Simulation summary

crystal & symmetry & system & theory & result & measured \\
\hline
r-boron nitride & - & uniaxial strain ε = -2% along [11$\bar{2}$0] & sX-LDA & calculated smallest direct gap 5.913 eV & BN (hexagonal (h-BN), P63/mmc): smallest direct gap = 6.4 eV (film, 300 K, photocurrent spectroscopy) \\
IrAgCuGa & F-43m & on the lattice of IrPdCuGa & r2SCAN & density of states within about 0.2 eV of the Fermi level 0.336 states/eV per atom; mean Fermi velocity 8.014 10⁵ m/s; Drude plasma energy (mean over directions) 7.059 eV; resistivity times mean free path, ρλ (mean over directions) 8.931 10⁻¹⁶ Ω m² & - \\
PdAuZn & I4mm, no. 107 & (001)-plane biaxial strain: +2.25% & MS-PBEl & volume 15 Å³ per atom & - \\
wurtzite magnesium selenide & P6$_{3}$mc, no. 186 & (0001)-plane biaxial strain: -1% & r2SCAN & strain normal to the (0001) plane 0.893 % & - \\
Ag$_{3}$NbSe$_{4}$ & P$\bar{4}$3m, no. 215 & - & optB88-vdW & mean electron mass 1.20 electron masses & - \\
SnCSi & Imm2 & - & SevenNet-l3i5 (machine-learned potential) & bulk modulus 104 GPa & - \\
Lu$_{2}$ScInO & P4/mmm, no. 123 & - & PBEsol & lowest optical phonon at the zone centre (negative if imaginary) 113.7 cm⁻¹ & - \\
gamma-indium monoselenide & R3m, no. 160 & - & r²SCAN+D3(BJ) & energy of formation -0.7 eV per atom & formation enthalpy = -118 kJ/mol (rhombohedral, 298 K) \\